DFT results

With DFT-r2SCAN, we obtain for Mg3Pd2Ag3 [P-62m] an average volume per atom of 17 Å³ per atom. As measured, unstrained Al4CO4 (Cmc21) has a volume of 12.46 Å³/atom (diffraction). Calculations on orthorhombic Al4CO4 [#36] (+1.5% strain applied along the [001] axis) with DFT-HSE06 yield an average volume per atom of 12 Å³ per atom. Calculations on tetragonal lanthanum gold oxide La2AuO2 [#139] with OFR2 yield an average volume per atom of 21 Å³ per atom. Calculations on trigonal intermetallic NiIr2 [#164] with DFT-PBEsol yield an average volume per atom of 13 Å³ per atom. Experiment gives RbAuTe (P63/mmc) a volume of 32.81 Å³/atom (diffraction). With DFT-r2SCAN, we obtain for hexagonal rubidium gold telluride RbAuTe [#194] an average volume per atom of 34 Å³ per atom. With DFT (LDA), we obtain for tetragonal lead selenide PbSe2 [#140] (+1.5% strain applied along the [100] axis) an average volume per atom of 26 Å³ per atom. Calculations on tetragonal Ga5P3As2 [#119] with PET-OMAD-S (machine-learned potential) yield an average volume per atom of 21 Å³ per atom. With HSE06+D3(BJ), we obtain for trigonal Mo3VS2Se6 [#156] an average volume per atom of 18 Å³ per atom.